{"compound": "layered hexagonal (held flat) Al0.75Sc0.25N with In on 2.08% of the cation sites", "system": "stress-free, one quasi-random Al35Sc12InN48 cell", "method": "r2SCAN+rVV10", "remark": "not checked against measurements", "lattice parameter a [Å]": 3.403, "c-axis lattice constant [Å]": 4.267}
{"compound": "Ca-doped rocksalt ZnO with 33.3% of the cation sites substituted", "system": "stress-free, one quasi-random Zn32Ca16O48 cell", "method": "r2SCAN+rVV10", "remark": "not checked against measurements", "lattice parameter a [Å]": 4.442}
{"compound": "Al5Mo", "space_group": "R-3c", "method": "RPBE", "lattice parameter a [Å]": 4.980, "c lattice constant [Å]": 26.4585, "experimental value": "a = 4.951, c = 26.23 Å (diffraction)"}
{"compound": "Sn-substituted perovskite CaTiO3 (7 Sn on Ti sites per 8 formula units)", "system": "one quasi-random cell, stress-free, space group P-1, pseudocubic axes a ≤ b ≤ c", "method": "PBEsol", "remark": "not checked against measurements", "lattice parameter a [Å]": 3.926, "unit cell parameter b [Å]": 3.937, "c lattice parameter [Å]": 3.939, "V/Z [Å³]": 60.86, "avg. ∠M–X–M (X = anion linking MX₆ octahedra) [deg]": 146.2, "maximum absolute deviation of the lattice angles α, β, γ from 90° [deg]": 1.8}
{"compound": "L12 MgAg3", "space_group": "Pm-3m", "method": "r2SCAN", "lattice parameter a [Å]": 4.1192, "experimental value": "a = 4.109 Å (diffraction)"}
{"compound": "polar Pca2₁ phase of ZrO2 with 6.25 cat.% Ni and compensating vacancies on 3.12% of O sites", "system": "stress-free, one quasi-random Zr30Ni2O62 cell", "method": "r2SCAN", "remark": "not checked against measurements", "lattice parameter a [Å]": 5.261, "b-axis lattice parameter [Å]": 5.072, "c-axis lattice constant [Å]": 5.108}
{"compound": "TiO2 in the rutile structure with Ti partially replaced by Al and V (1 and 1, respectively, in 8 formula units)", "system": "lowest arrangement found, stress-free, space group P1, the ideal rutile cell's axes a ≤ b", "method": "LDA", "remark": "not checked against measurements", "lattice parameter a [Å]": 4.533, "unit cell parameter b [Å]": 4.535, "c lattice parameter [Å]": 2.896, "V/Z [Å³]": 29.76, "maximum absolute deviation of the lattice angles α, β, γ from 90° [deg]": 0.7}
{"compound": "Ir3Ge7", "space_group": "Im-3m", "method": "r2SCAN", "lattice parameter a [Å]": 8.704, "experimental value": "a = 8.752 Å (Ir3Sn7 type)"}
{"compound": "Ta/N co-substituted rutile TiO2 (1 Ti-site Ta and 1 O-site N per 16 f.u.)", "system": "lowest arrangement found, stress-free, space group Cm, the ideal rutile cell's axes a ≤ b", "method": "LDA", "remark": "not checked against measurements", "lattice parameter a [Å]": 4.566, "unit cell parameter b [Å]": 4.566, "c lattice parameter [Å]": 2.933, "V/Z [Å³]": 30.57, "maximum absolute deviation of the lattice angles α, β, γ from 90° [deg]": 0.1}
{"compound": "Ruddlesden-Popper Sr3Ti2O7", "system": "(001) film at -0.5% biaxial strain, space group I4/mmm, the ideal Ruddlesden-Popper cell's axes a ≤ b", "method": "r2SCAN+rVV10", "remark": "not checked against measurements", "lattice parameter a [Å]": 3.871, "unit cell parameter b [Å]": 3.871, "c lattice parameter [Å]": 20.361, "V/Z [Å³]": 152.56, "avg. ∠M–X–M (X = anion linking MX₆ octahedra) [deg]": 178.6}
{"compound": "wurtzite AlN doped with 16.7% Y on the cation sites", "system": "(0001) film at +1% biaxial strain, one quasi-random Al40Y8N48 cell", "method": "LDA", "remark": "not checked against measurements", "lattice parameter a [Å]": 3.238, "c-axis lattice constant [Å]": 4.985}
{"compound": "wurtzite-structure AlN alloyed with Y at 25% cation-site occupancy, Y atoms filling entire columns along c", "system": "stress-free, Al36Y12N48 cell", "method": "r2SCAN", "remark": "not checked against measurements", "lattice parameter a [Å]": 3.288, "c-axis lattice constant [Å]": 5.118}
{"compound": "polar Pca2₁ phase of HfO2 with 3.12 cat.% Sr and compensating vacancies on 1.56% of O sites", "system": "(111) film at 0% biaxial strain, one quasi-random Hf31SrO63 cell", "method": "PBEsol", "remark": "not checked against measurements", "lattice parameter a [Å]": 5.240, "b-axis lattice parameter [Å]": 5.024, "c-axis lattice constant [Å]": 5.065}
{"compound": "layered Ruddlesden-Popper perovskite Sr3Hf2O7", "system": "(001) film at +2% biaxial strain, space group Cmc21, the ideal Ruddlesden-Popper cell's axes a ≤ b", "method": "LDA", "remark": "not checked against measurements", "lattice parameter a [Å]": 4.125, "unit cell parameter b [Å]": 4.125, "c lattice parameter [Å]": 20.214, "V/Z [Å³]": 172.02, "avg. ∠M–X–M (X = anion linking MX₆ octahedra) [deg]": 159.2}
{"compound": "B1-SrO/B1-BaO (001) superlattice", "system": "2 and 2 cation planes in turn, stress-free, space group P4/nmm, pseudocubic axes a ≤ b", "method": "LDA", "remark": "not checked against measurements", "lattice parameter a [Å]": 5.261, "unit cell parameter b [Å]": 5.261, "c lattice parameter [Å]": 5.283, "V/Z [Å³]": 36.55}
{"compound": "polar Pca2₁ phase of ZrO2 with 6.25 cat.% Al and compensating vacancies on 1.56% of O sites", "system": "stress-free, one quasi-random Zr30Al2O63 cell", "method": "LDA", "remark": "not checked against measurements", "lattice parameter a [Å]": 5.190, "b-axis lattice parameter [Å]": 5.000, "c-axis lattice constant [Å]": 5.020}
{"compound": "perovskite SrTiO3", "system": "(001) film at +2% biaxial strain, space group Ima2, pseudocubic axes a ≤ b", "method": "PBEsol", "remark": "not checked against measurements", "lattice parameter a [Å]": 3.971, "unit cell parameter b [Å]": 3.971, "c lattice parameter [Å]": 3.831, "V/Z [Å³]": 60.40, "avg. ∠M–X–M (X = anion linking MX₆ octahedra) [deg]": 167.8}
{"compound": "polar Pca2₁ phase of Hf0.5Zr0.5O2 with 6.25 cat.% Sc and compensating vacancies on 1.56% of O sites", "system": "(001) film at -1% biaxial strain, one quasi-random Hf15Zr15Sc2O63 cell", "method": "LDA", "remark": "not checked against measurements", "lattice parameter a [Å]": 5.135, "b-axis lattice parameter [Å]": 4.946, "c-axis lattice constant [Å]": 5.060}
{"compound": "YNiGa4", "space_group": "Cmcm", "system": "axes a < c < b", "method": "r2SCAN", "lattice parameter a [Å]": 4.064, "unit-cell parameter b [Å]": 15.192, "c lattice constant [Å]": 6.535}
{"compound": "wurtzite AlN doped with 33.3% Lu on the cation sites", "system": "(0001) film at +2% biaxial strain, one quasi-random Al32Lu16N48 cell", "method": "r2SCAN", "remark": "not checked against measurements", "lattice parameter a [Å]": 3.382, "c-axis lattice constant [Å]": 5.010}
{"compound": "Rh", "method": "r2SCAN", "lattice parameter a [Å]": 3.801, "experimental value": "a = 3.8 Å (fcc)"}
{"compound": "In-doped rocksalt AlN with 4.17% of the cation sites substituted", "system": "stress-free, one quasi-random Al46In2N48 cell", "method": "r2SCAN+rVV10", "remark": "not checked against measurements", "lattice parameter a [Å]": 4.068}
{"compound": "rutile TiO2", "system": "(110) film clamped to the lattice of MoO2, space group Imma, the ideal rutile cell's axes a ≤ b", "method": "LDA", "remark": "not checked against measurements", "lattice parameter a [Å]": 4.709, "unit cell parameter b [Å]": 4.709, "c lattice parameter [Å]": 2.758, "V/Z [Å³]": 30.55, "maximum absolute deviation of the lattice angles α, β, γ from 90° [deg]": 2.6}
{"compound": "polar orthorhombic (Pca21) Hf0.5Zr0.5O2 with Ta on 6.25% of the cation sites and N on 3.12% of the anion sites", "system": "stress-free, one quasi-random Hf15Zr15Ta2O62N2 cell", "method": "LDA", "remark": "not checked against measurements", "lattice parameter a [Å]": 5.192, "b-axis lattice parameter [Å]": 4.988, "c-axis lattice constant [Å]": 5.011}
{"compound": "wurtzite ZnO doped with 8.33% Ca on the cation sites", "system": "(0001) film at 0% biaxial strain, one quasi-random Zn44Ca4O48 cell", "method": "r2SCAN", "remark": "not checked against measurements", "lattice parameter a [Å]": 3.281, "c-axis lattice constant [Å]": 5.224}
{"compound": "perovskite SrTiO3 with 1 Al and 1 Ta both substituting for Ti per 4 formula units", "system": "lowest arrangement found, stress-free, space group P4/m, pseudocubic axes a ≤ b ≤ c", "method": "r2SCAN+rVV10", "remark": "not checked against measurements", "lattice parameter a [Å]": 3.874, "unit cell parameter b [Å]": 3.874, "c lattice parameter [Å]": 3.917, "V/Z [Å³]": 58.80, "avg. ∠M–X–M (X = anion linking MX₆ octahedra) [deg]": 172.6}
{"compound": "Zr-substituted wurtzite Al0.75Sc0.25N (cation-site fraction 18.8%) with compensating cation vacancies (cation-site fraction 6.25%)", "system": "stress-free, one quasi-random Al24Sc12Zr9N48 cell", "method": "LDA", "remark": "not checked against measurements", "lattice parameter a [Å]": 3.419, "c-axis lattice constant [Å]": 4.546}
{"compound": "rock salt AlN with Ca on 16.7% of the cation sites and V on 8.33% of the cation sites", "system": "stress-free, one quasi-random Al36Ca8V4N48 cell", "method": "r2SCAN", "remark": "not checked against measurements", "lattice parameter a [Å]": 4.233}
{"compound": "polar Pca2₁ phase of Hf0.75Zr0.25O2 with 6.25 cat.% Sc and compensating vacancies on 1.56% of O sites", "system": "stress-free, one quasi-random Hf23Zr7Sc2O63 cell", "method": "HSE06", "remark": "not checked against measurements", "lattice parameter a [Å]": 5.242, "b-axis lattice parameter [Å]": 5.040, "c-axis lattice constant [Å]": 5.077}
{"compound": "180° domain boundary on (11-20) in wurtzite Ga0.933Sc0.067N", "system": "the armchair inversion boundary, one random arrangement of 240 sites", "method": "r2SCAN+rVV10", "unit-cell edge a of a single domain [Å]": 3.199, "single-domain lattice parameter c [Å]": 5.189}
{"compound": "layered hexagonal phase of GaN containing magnesium at 16.7% and titanium at 16.7% of the cation sites, constrained to stay flat", "system": "stress-free, one quasi-random Ga32Mg8Ti8N48 cell", "method": "r2SCAN", "remark": "not checked against measurements", "lattice parameter a [Å]": 3.383, "c-axis lattice constant [Å]": 4.528}
{"compound": "wurtzite AlN doped with 8.33% Gd on the cation sites", "system": "(0001) film at -2% biaxial strain, one quasi-random Al44Gd4N48 cell", "method": "r2SCAN+rVV10", "remark": "not checked against measurements", "lattice parameter a [Å]": 3.105, "c-axis lattice constant [Å]": 5.103}